Simulation summary

- Sn3PdBa [I4mm]: r2SCAN cell volume per atom 27 Å³/atom
- AlCo2Sc [Fm-3m]: r2SCAN cell volume per atom 13 Å³/atom
- Hf2Y2O7 [Ama2], treated as non-magnetic: r2SCAN cell volume per atom 13 Å³/atom
- Mn4SrO8 [P21/c]: r2SCAN cell volume per atom 12 Å³/atom
- ZrHf3C2 [R-3m]: r2SCAN cell volume per atom 17 Å³/atom
- CrCuO4 [Cmcm]: r²SCAN+U+rVV10 cell volume per atom 12 Å³/atom
- CrCuTeO6 [Pnn2]: r2SCAN cell volume per atom 10 Å³/atom
- CrCeGe3 [P63/mmc]: r2SCAN cell volume per atom 19 Å³/atom [measured: volume = 18.74 Å³/atom (295 K, diffraction)]
- K2NiF4-type TiSr2O4: HSE06 cell volume per atom 14 Å³/atom [measured: volume = 13.58 Å³/atom (diffraction)]
- Sr3CaO4 [Pm-3m]: r2SCAN cell volume per atom 16 Å³/atom
- Li4Fe3AlO8 [P-4m2]: r²SCAN+U cell volume per atom 9 Å³/atom
- Ga2NiHf6 [P-62m]: r2SCAN cell volume per atom 19 Å³/atom
- FeCs3O3 [P21/c]: r2SCAN cell volume per atom 24 Å³/atom
- GaCa [Cmcm]: r2SCAN cell volume per atom 26 Å³/atom
- Ga2Sr2O5 [Ima2]: r2SCAN cell volume per atom 13 Å³/atom
- Th3AsN3 [R-3]: r2SCAN cell volume per atom 22 Å³/atom
- BaBe2P2O8 [P-3m1]: r2SCAN cell volume per atom 13 Å³/atom
- Ir3LaGe2 [P6/mmm]: r2SCAN cell volume per atom 18 Å³/atom
- HfMoSi [Pnma]: r2SCAN cell volume per atom 16 Å³/atom
- cubic PbRbCl3: r2SCAN cell volume per atom 36 Å³/atom
- huntite-type YAl3B4O12: r2SCAN cell volume per atom 9 Å³/atom [measured: volume = 9.02 Å³/atom (diffraction)]
- cristobalite-type BPO4 [I-4]: r²SCAN+rVV10 cell volume per atom 10 Å³/atom [measured: volume = 10.38 Å³/atom (diffraction)]
- ZnCu2SiTe2Se2 [C2]: r²SCAN+rVV10 cell volume per atom 23 Å³/atom
- Ca5Ga2Sb6 [Pbam]: r²SCAN+rVV10 cell volume per atom 29 Å³/atom